Computed values

Q: What does MACE-MPA-0+D3(BJ) (machine-learned potential) give for SnSiO4 [Imm2, #44]?
A: The enthalpy of formation is -2.18 eV atom⁻¹.

Q: What does PBE+D3(BJ) give for WMoS4 [P-6m2] (-1% biaxial strain in the (0001) plane)?
A: The cell volume per atom is 17.0 Å3/atom.

Task: estimate the PBE+D3(BJ) result for W3MoSe3Te5 [Pm].
Answer: enthalpy of formation -0.27 eV atom⁻¹

Q: What does PBE give for spinel cadmium aluminate [Fd-3m, #227]?
A: The density ρ is 5.025 g/cm³, the ⟨d_NN⟩ is 1.986 Å, the a-axis length is 8.476 Å and the mean Cd-site bond distance (CN = 4) is 2.135 Å.

Task: estimate the optB88-vdW result for Re4S5Se3 [P3m1] (remark: doubtful: it includes the strain energy of another functional's geometry).
Answer: enthalpy of formation -0.28 eV atom⁻¹

Task: estimate the r2SCAN+rVV10 result for VSnSe2S2 [P3m1, #156] (-4.5% uniaxial deformation along [1-100]).
Answer: net magnetic moment μ 0.18 μB per atom

Task: estimate the PBE result for SnSi7C8 [P3m1, #156].
Answer: theoretical energy gap 0.93 eV

Q: What does MACE-MPA-0 (machine-learned potential) give for MgTiO3 [R-3] (on the lattice of MgSiO3)?
A: The elastic constant C44 is 119.1 GPa.

Q: What does PET-OMat-S (machine-learned potential) give for Sr2ZrSnO6 [I4/m] (+2% biaxial strain in the (110) plane)?
A: The E_strain is 10.38 meV per atom and the average in-plane stress (tensile positive) is 5.780 GPa.

Task: estimate the PBEsol result for holmium (Ho) [P6_3/mmc, #194].
Answer: net magnetic moment μ 3.36 μB per atom
As measured, Ho (P63/mmc) has a saturation moment per atom of 10.34 μB (low-temperature saturation magnetization).

Task: estimate the PBE result for In [Im-3m].
Answer: cell volume per atom 27.7 Å3/atom
Measurements on In (I4/mmm) find a volume of 26.02 Å³/atom (diffraction).

Task: estimate the PBEsol result for KLaNb2O6 [P4/mmm].
Answer: cell volume per atom 12.9 Å3/atom

Task: estimate the LDA result for Ca5ZnO6 [P-3m1, #164].
Answer: cell volume per atom 12.4 Å3/atom

Q: What does PBE+U give for NaCo2Ga3O8 [Pmna, #53]?
A: The largest atomic spin magnetic moment is 3.070 μB.

Q: What does PET-MAD-S 1.6 (machine-learned potential) give for SnSiGe2 [Pm, #6] (Pm atomic arrangement with 44% mixed pairs)?
A: The enthalpy of formation is 0.07 eV atom⁻¹.

Task: estimate the r²SCAN result for CSi3 [P-4m2, #115].
Answer: cell volume per atom 14.7 Å3/atom